First-principles data

SrPt3Al2 in No. 191; DFT (r2SCAN); theoretical band gap: 0.0 eV
beta-cadmium hydroxide, start: HSE06; GW (G0W0 from HSE06); theoretical band gap: 4.7 eV; vs experimental value: Cd(OH)2 (P-3m1): band gap 4.45 eV (nanostructure, 40 nm, optical absorption)
TeSeO4 in Ima2; hybrid DFT (HSE06); theoretical band gap: 4.2 eV
CsK2As in No. 225; hybrid DFT (HSE06); theoretical band gap: 1.6 eV
PtAu2In4Al2 in No. 164; DFT (r2SCAN); theoretical band gap: 0.0 eV
PbBiSbTe4 in R-3m; hybrid DFT (HSE06); theoretical band gap: 0.9 eV
Li7MgMoO6F3 in P312; hybrid DFT (HSE06); theoretical band gap: 4.2 eV
LaLuO3 in R-3c; hybrid DFT (HSE06); theoretical band gap: 5.7 eV; vs experimental value: LaLuO3 (perovskite, Pnma): optical gap 5.6 eV
Na2CdO2 in No. 15; DD-r²SCANH with spin-orbit coupling; theoretical band gap: 3.5 eV
Li2Co3S4 in No. 15; DFT (r2SCAN); theoretical band gap: 0.9 eV
LiBiSe2 in No. 156; HSEsol; theoretical band gap: 1.8 eV
lanthanum hexaboride (LaB6) in No. 221; DFT (r2SCAN); theoretical band gap: 0.0 eV
CH5PO in No. 12; r²SCAN+rVV10; theoretical band gap: 3.0 eV
Li2BaTe2 in No. 139; r²SCAN+rVV10; theoretical band gap: 1.6 eV
Ca2MoCl6 in No. 25; r²SCAN+rVV10; theoretical band gap: 1.9 eV
Zr3Si2 in No. 127; DFT-PBE; theoretical band gap: 0.0 eV
Cr5O8 in No. 2; DFT (r2SCAN); theoretical band gap: 0.3 eV
KCuHfTe3 in No. 63; DFT (r2SCAN); theoretical band gap: 0.0 eV
NaCaSbO4 in No. 4; DFT (r2SCAN); theoretical band gap: 3.1 eV
NiMoO3 in No. 161; r²SCAN+U; theoretical band gap: 0.9 eV
Y2Ti2O5Se2 in I4/mmm; DFT (r2SCAN); theoretical band gap: 0.6 eV
Mg2SiS4 in Fd-3m; hybrid DFT (HSE06); theoretical band gap: 2.2 eV
NaTi2VO6 in P21/m; r²SCAN+rVV10; theoretical band gap: 0.8 eV
W3Re3Si2B in No. 189; DFT (r2SCAN); theoretical band gap: 0.0 eV
ZnMn2F6 in No. 136; DFT (r2SCAN); theoretical band gap: 2.6 eV
Li5(CN2)N in P3m1; hybrid DFT (HSE06); theoretical band gap: 3.0 eV
calcium chloride iodide (CaICl) in No. 14; hybrid DFT (HSE06); theoretical band gap: 5.4 eV
Co2FeGa in Fm-3m; DFT (r2SCAN); theoretical band gap: 0.0 eV; vs experimental value: band gap 0 eV (metallic, no gap)
ThNbSe2Br6 in No. 12; r²SCAN+rVV10; theoretical band gap: 1.4 eV
FeBeSi in No. 43; hybrid DFT (HSE06); theoretical band gap: 1.5 eV
Ti2NbMo2Sb4 in No. 8, spin polarisation off; DFT (r2SCAN); theoretical band gap: 0.0 eV
K2PtCl6-type potassium hexahydridosilicate, start: HSE06; GW (G0W0 from HSE06); theoretical band gap: 5.0 eV